* C6H18AsO6P3S6 [P-1, #2]: r2SCAN+rVV10 volume 12 Å³ per atom; vs lab value: volume = 13.52 Å³/atom (296 K, diffraction)
* RbSiSe3 [P-1, #2]: r2SCAN+rVV10 mean Bader basin volume (Rb) 28.7 Å³, mean Bader basin volume (Si) 8.5 Å³, mean Bader basin volume (Se) 36.9 Å³
* Tb4PdGa12 [Im-3m]: r2SCAN plasma frequency 3.58 eV, rms Fermi velocity 6.53 ×10⁵ m/s, resistivity times mean free path 26.9 ×10⁻¹⁶ Ω m²
* Bi6CrO12 [R-3]: r2SCAN distance to the next valence band 0.00 eV
* MgZn3Ga [P21/m, #11]: r2SCAN quadrupole coupling size (Ga) 18.4 MHz, highest NQR line (Ga) 10.5 MHz
* CaAu2BiSb [P21/m, #11]: r2SCAN+rVV10 volume 26 Å³ per atom
* BaRhSn2 [Cmcm, #63]: r2SCAN colour CIELAB (L*) 68, colour CIELAB (a*) 0.00, colour CIELAB (b*) -3, colour CIELAB (C*) 4
* La2YAg5 [I4/mmm, #139]: r2SCAN formation energy -0.2 eV per atom
* KC3O4N3 [C2/m, #12]: HSE06 computed band gap 1.6 eV
* Co3S4 (cobalt(II,III) sulfide) [C2/m, #12]: r2SCAN formation energy -0.5 eV per atom; vs lab value: Co3S4 (linnaeite, Fd-3m): formation enthalpy = -347.5 kJ/mol, or -0.5145 eV/atom (298 K)
* RbNaMnCl4 [P21/m, #11]: r2SCAN+U+rVV10 shifted to the HSE06 gap onset of direct absorption at 1 per μm 5.64 eV, computed onset above band gap 0.39 eV, onset of direct absorption at 10 per μm 6.56 eV, direct absorption at 589 nm 0.00 per μm, efficiency of an ideal solar cell 0.5 μm thick by direct absorption 0.0 %
* La4GeBiSe2 [P2/m, #10]: r2SCAN+rVV10 states at Fermi level with spin-orbit coupling 0.30 per eV per atom